Simulation summary

## zinc-blende boron nitride, under uniaxial strain of +2.4% in the [001] direction
PET-OMAD-S (machine-learned potential) results
volume: 5.9 Å³/atom
measured: unstrained BN (F-43m): volume = 5.91 Å³/atom (diffraction)

## SrTlGaP2 (space group C2/m, no. 12)
PET-MAD-S 1.6 (machine-learned potential) results
bulk elastic modulus: 52 GPa